DFT results

According to DFT (PBEsol), substitutional Sc on the Nb site (ScNb) (site 1 of 5) in TiNb10 (C2/m, monoclinic) (1 of 30 replaced) has a mean density of states in a window of roughly ±0.4 eV centred on EF of 1.425 states/eV per atom.

According to r2SCAN+SOC, the (10-10) surface of Y3PtPd2Sn3 (P-62m) (19.3 Å film) has a mean density of states in a window of roughly ±0.2 eV centred on EF of 0.447 states/eV per atom.

At the HSEsol level, the (110) facet of Se (selenium) (Cmcm, orthorhombic) (8.7 Å thick) (remark: doubtful) shows a mean density of states in a window of roughly ±0.2 eV centred on EF of 0.318 states/eV per atom.

At the AM05 level, the (110) Pt3Au surface (Pmmm, orthorhombic) (9.1 Å thick) shows a work function φ of 5.61 eV.

According to DFT-LDA, a sheet of TaTe2 (R3m) (2 layers) has a theoretical band gap of 0.00 eV. Experimentally, bulk TaTe2 (C2/m) has a band gap of 0 eV (metallic, no gap).

At the r2SCAN meta-GGA level, the (001) Y3Cu2Zn4 surface (C2/m, monoclinic) (7.6 Å thick) shows a work function φ of 3.67 eV.

At the HSE06 hybrid DFT level, substitutional Ca on the Ti site (CaTi) in TiCr2 (Fd-3m, cubic) (1 of 8 replaced) shows a substitutional energy of 4.92 eV.

According to AM05, the (001) Rb2PdH2 surface (I4/mmm, tetragonal) (6.3 Å thick) has a theoretical smallest direct gap of 1.330 eV.

According to HSE06 hybrid DFT, Bi2Ti4O11 (bismuth tetratitanate) (P-1, triclinic) has a length of lattice vector a of 14.71 Å, a lattice parameter b of 3.760 Å and a c-axis lattice parameter of 10.15 Å.

At the optB86b-vdW level, BaIrNiCu (R3m, rhombohedral) (remark: doubtful: it includes the strain energy of another functional's geometry) shows an enthalpy of formation of -0.10 eV per atom.

At the PET-OMat-S (machine-learned potential) level, Na substituting for Ca in CaScNi2Al4 (Amm2) (1 in 4) shows a substitutional energy of 1.21 eV.

According to DFT-LDA, a neutral Zn monovacancy (VZn) (site 1 of 4) in Mg3CdZn4O8 (P3m1, trigonal) (48-atom supercell) (remark: doubtful: the moment doesn't fit the electron count, so bands are partly filled on this k-mesh) has a net spin magnetization integrated over the cell of 1.205 μB and a highest spin magnetic moment among all atomic sites of 0.236 μB.